{"formula": "trigonal LaYO3 (lanthanum yttrium oxide)", "sg": "P3m1", "case": "-1.5% (10-10) biaxial strain, out-of-plane dimension fixed", "xc": "SevenNet-l3i5+D3(BJ) (machine-learned potential)", "remark": "without LO-TO splitting", "highest optical phonon frequency at Γ [1/cm]": 495}
{"formula": "trigonal ordered Sc0.5In0.5N", "sg": "P3m1", "xc": "GGA-PBEsol", "remark": "without LO-TO splitting", "highest optical phonon frequency at Γ [1/cm]": 560}
{"formula": "orthorhombic In4P2AsSb", "sg": "Pmm2", "xc": "SevenNet-l3i5 (machine-learned potential)", "remark": "without LO-TO splitting", "highest optical phonon frequency at Γ [1/cm]": 307}
{"formula": "tetragonal PbNaO2", "sg": "P4/mmm", "xc": "SevenNet-0 (machine-learned potential)", "remark": "without LO-TO splitting", "highest optical phonon frequency at Γ [1/cm]": 368}
{"formula": "orthorhombic Na2TaNbO6", "sg": "Pmm2", "xc": "MACE-MPA-0 (machine-learned potential)", "remark": "without LO-TO splitting", "highest optical phonon frequency at Γ [1/cm]": 879}
{"formula": "2H-aluminium phosphide", "case": "uniaxial strain ε = +2% along [1-100]", "xc": "GGA-PBEsol", "remark": "without LO-TO splitting", "highest optical phonon frequency at Γ [1/cm]": 427}
{"formula": "Na2CO3", "sg": "C2/m", "case": "+1.5% biaxial strain in the (001) plane, other dimensions held", "xc": "GGA-PBE", "remark": "without LO-TO splitting", "highest optical phonon frequency at Γ [1/cm]": 1389, "lab value": "Na2CO3 (C2/m): highest zone-centre phonon = 1425 cm⁻¹ (film, 80 K, infrared absorption)"}
{"formula": "tetragonal La2GaInO6", "sg": "P4/mmm", "xc": "DFT-LDA", "remark": "without LO-TO splitting", "highest optical phonon frequency at Γ [1/cm]": 843}
{"formula": "orthorhombic Ta2ZnPb", "sg": "Pmmm", "xc": "PET-OMat-S (machine-learned potential)", "remark": "without LO-TO splitting", "highest optical phonon frequency at Γ [1/cm]": 177}
{"formula": "LaYAl2O6", "sg": "I-42m", "xc": "SevenNet-l3i5 (machine-learned potential)", "remark": "without LO-TO splitting", "highest optical phonon frequency at Γ [1/cm]": 722}
{"formula": "CsCl-type SiRu", "sg": "Pm-3m", "case": "+0.8% biaxial strain in the (001) plane", "xc": "GGA-PBEsol", "remark": "without LO-TO splitting", "highest optical phonon frequency at Γ [1/cm]": 229}
{"formula": "cubic calcium tin oxide", "xc": "PET-OMAD-S (machine-learned potential)", "remark": "without LO-TO splitting", "highest optical phonon frequency at Γ [1/cm]": 739}
{"formula": "SnSi3O8", "sg": "P-4m2", "xc": "rigid-ion Morse (force field)", "remark": "without LO-TO splitting", "highest optical phonon frequency at Γ [1/cm]": 1081}
{"formula": "L12 Ag3In", "case": "under biaxial strain of +1.5% in the (110) plane", "xc": "GGA-PBEsol", "remark": "without LO-TO splitting", "highest optical phonon frequency at Γ [1/cm]": 154}
{"formula": "HfZrTi2O8", "sg": "Cmm2", "case": "+1% uniaxial strain along [100], other dimensions held", "xc": "PET-MAD-S 1.6 (machine-learned potential)", "remark": "without LO-TO splitting", "highest optical phonon frequency at Γ [1/cm]": 785}
{"formula": "Ag2NiGeTe4", "sg": "I-42m", "xc": "PET-OMat-S (machine-learned potential)", "remark": "without LO-TO splitting", "highest optical phonon frequency at Γ [1/cm]": 226}
{"formula": "InAs (indium(III) arsenide)", "case": "uniaxial strain ε = +2% along [111]", "xc": "GGA-PBE", "remark": "without LO-TO splitting", "highest optical phonon frequency at Γ [1/cm]": 199, "lab value": "unstrained InAs (F-43m): highest zone-centre phonon = 214.8 cm⁻¹"}
{"formula": "LiBaBiTeO6", "sg": "F-43m", "xc": "r2SCAN meta-GGA", "remark": "without LO-TO splitting", "highest optical phonon frequency at Γ [1/cm]": 736}
{"formula": "CaCdO2", "sg": "P4/mmm", "case": "+3.6% biaxial strain in the (001) plane", "xc": "PET-OMAD-S (machine-learned potential)", "remark": "without LO-TO splitting", "highest optical phonon frequency at Γ [1/cm]": 429}
{"formula": "wurtzite InSb", "sg": "P63mc", "case": "-0.75% uniaxial strain along [1-100]", "xc": "DFT-LDA", "remark": "without LO-TO splitting", "highest optical phonon frequency at Γ [1/cm]": 188, "lab value": "unstrained InSb (F-43m): highest zone-centre phonon = 184.8 cm⁻¹"}
{"formula": "rock-salt rubidium chloride", "xc": "GGA-PBEsol", "remark": "without LO-TO splitting", "highest optical phonon frequency at Γ [1/cm]": 113, "lab value": "RbCl (Fm-3m): highest zone-centre phonon = 118 cm⁻¹ (film, far-infrared transmission)"}
{"formula": "Mg3Al2O6", "sg": "R3m", "xc": "rigid-ion Morse (force field)", "remark": "without LO-TO splitting", "highest optical phonon frequency at Γ [1/cm]": 819}
{"formula": "hexagonal CaHgOS", "sg": "P63mc", "case": "under biaxial strain of -0.8% in the (0001) plane", "xc": "SevenNet-0 (machine-learned potential)", "remark": "without LO-TO splitting", "highest optical phonon frequency at Γ [1/cm]": 465}
{"formula": "hexagonal VC (vanadium monocarbide)", "sg": "P63/mmc", "xc": "GGA-PBE", "remark": "without LO-TO splitting", "highest optical phonon frequency at Γ [1/cm]": 722}
{"formula": "trigonal K2PdC2", "sg": "P-3m1", "xc": "vdW-DF-cx", "remark": "without LO-TO splitting", "highest optical phonon frequency at Γ [1/cm]": 1813, "lab value": "highest zone-centre phonon = 1850 cm⁻¹ (powder, Raman)"}
{"formula": "tetragonal BaCuTeF", "sg": "P4/nmm", "xc": "PET-MAD-S 1.6 (machine-learned potential)", "remark": "without LO-TO splitting", "highest optical phonon frequency at Γ [1/cm]": 242}
{"formula": "orthorhombic Sc2PbTe4", "sg": "Pnma", "xc": "PET-OMAD-S (machine-learned potential)", "remark": "without LO-TO splitting", "highest optical phonon frequency at Γ [1/cm]": 243}
{"formula": "RbYS2", "sg": "R-3m", "case": "+1% biaxial strain in the (11-20) plane", "xc": "GGA-PBE", "remark": "without LO-TO splitting", "highest optical phonon frequency at Γ [1/cm]": 259}
{"formula": "trigonal ordered Ga0.5Al0.5Sb", "sg": "P3m1", "xc": "GGA-PBE", "remark": "without LO-TO splitting", "highest optical phonon frequency at Γ [1/cm]": 306}
{"formula": "cubic SrSi2 (strontium disilicide)", "sg": "P4132", "case": "+2.25% (001) biaxial strain, out-of-plane dimension fixed", "xc": "SevenNet-0 (machine-learned potential)", "remark": "without LO-TO splitting", "highest optical phonon frequency at Γ [1/cm]": 298}
{"formula": "cubic MgIr2Al", "sg": "Fm-3m", "xc": "PET-OMat-S (machine-learned potential)", "remark": "without LO-TO splitting", "highest optical phonon frequency at Γ [1/cm]": 353}
{"formula": "monoclinic YAlN2", "sg": "C2/m", "xc": "GGA-PBEsol", "remark": "without LO-TO splitting", "highest optical phonon frequency at Γ [1/cm]": 793}